First-principles data

PBEsol gives Si₂CGe in Cm, monoclinic a V/N of 15 A^3/atom.

HSE06@PBE gives SnGe₂SeTe₂(112̄0) surface in P3m1, trigonal (6.3 Å thin film) a calculated minimum direct band gap of 0.952 eV.

r2SCAN predicts that MoW₂Si₆ in C222, orthorhombic (remark: doubtful: so small a gap may close between the k-points) has a calculated energy gap of 0.0 eV.

PBE gives Ta substituting for Nb in HfNbN2 in P-6m2 (25% Ta) an electronic DOS in a window of about ±0.4 eV centered on the Fermi energy of 0.359 states/eV per atom.

LDA gives oxygen at the fluorine position (OF) in lithium hexafluoroferrate (Li₃FeF₆) in P3̄1m, trigonal (16.7% O doping) a cell parameter a of 4.740 Å, a c-axis lattice parameter of 4.675 Å, an average bond length at the dopant site (4 nearest neighbors) of 1.972 Å and a relative change in volume per atom of -1.727 %.

PBE+D3(BJ) gives a sheet of AlCl3 in C2/m (1 layer) an electron effective mass of 1.46 m₀.

r2SCAN gives Bi₃Cs₄Cl₃ in Cm, monoclinic a density ρ of 4.236 g/cm³, a mean distance to the closest neighbouring atom of 3.231 Å, a cell parameter a of 11.94 Å, a unit-cell parameter b of 9.768 Å, a c-axis lattice parameter of 9.780 Å and a lattice angle β of the conventional cell of 119.6 deg.

LDA predicts that a neutral germanium vacancy defect (VGe) (next to 1 Ge and 3 Si) in Ge₂Si in P3m1, trigonal (Ge-rich environment, 24 atoms per supercell) (remark: doubtful: it includes the strain energy of another functional's geometry) has an E_form of 2.6 eV.

PET-MAD-S 1.6 (machine-learned potential) gives YSc2N3 in Immm a V/N of 12 A^3/atom.

r2SCAN predicts that W3AlC2 in P63/mmc has an electronic DOS in a window of about ±0.4 eV centered on the Fermi energy of 0.610 states/eV per atom.

Experiment gives the (110) surface of ZnTe (F-43m) an ionisation energy of 5.76 eV ((110) face). HSE06@PBE predicts that a (110)-oriented surface of zinc telluride (ZnTe) (8.7 Å thin film) has an ionization potential (IP) of 5.7 eV.

PBEsol gives TiGeO₄(100) surface in Pmn2₁, orthorhombic (7.3 Å thin film) a mean distance to the closest neighbouring atom of 1.812 Å, a film thickness (nucleus to nucleus) of 6.215 Å and a minimum distance between any two atoms of 1.761 Å.

r2SCAN predicts that Li substituting for Na (site 3 of 3) in Na5Cl4Br in C2/m (1 in 15) has a cell parameter a of 6.899 Å, a unit-cell parameter b of 3.983 Å, a c-axis lattice parameter of 16.42 Å, an average bond length at the dopant site (6 nearest neighbors) of 2.748 Å and a relative change in volume per atom of -1.464 %.

PBEsol gives a neutral lanthanum vacancy defect (VLa) (next to 1 N and 3 O) in Al₃La₃N₂O₆ in Cm, monoclinic (vs. pure elements, 28 atoms/cell) an E_form of 10.2 eV.

r2SCAN predicts that Lu2TaNbO8 in P2 has a ΔHf of -3.5 eV/atom.

Measurements on CdS (P63mc) find an ionisation energy of 7.26 eV (photoemission). HSE06@PBE predicts that hexagonal cadmium sulfide(112̄0) surface (8.3 Å thin film) has an ionization potential (IP) of 6.8 eV.

LDA gives P substituting for Te in Bi2TeI in R-3m (1 in 8) a substitution energy of 0.9 eV.

PBEsol gives AlGaN₂ in Cm, monoclinic a calculated minimum direct band gap of 2.909 eV.

PBEsol gives a neutral titanium vacancy defect (VTi) (site 3 of 3) in TiHf in Cm, monoclinic (36-atom supercell) a mean radial displacement of the defect's first coordination shell (positive outward) of -0.004 Å and a maximum host-atom displacement Δr_max of 0.099 Å.

PET-OMAD-S (machine-learned potential) gives the (100) surface of orthorhombic PtSi in Pnma (13.9 Å film) a surface energy per unit area of 1.6 J m⁻².

PBEsol predicts that the (11-20) surface of B2NP in R3m (5.8 Å film) has an electron affinity of 4.3 eV.

PBEsol gives BiCu(112̄0) surface in P6₃/mmc, hexagonal (4.3 Å thin film) a mean distance to the closest neighbouring atom of 2.574 Å, a film thickness (nucleus to nucleus) of 2.116 Å and a minimum distance between any two atoms of 2.545 Å.

PBEsol predicts that AlGa₄P₅(112̄0) surface in R3m, rhombohedral (5.8 Å thin film) has a mean distance to the closest neighbouring atom of 2.337 Å, a film thickness (nucleus to nucleus) of 4.271 Å and a minimum distance between any two atoms of 2.317 Å.

PBEsol gives SnPbSSe in R3m, rhombohedral a calculated energy of the lowest unoccupied state relative to the highest occupied state of 0.165 eV.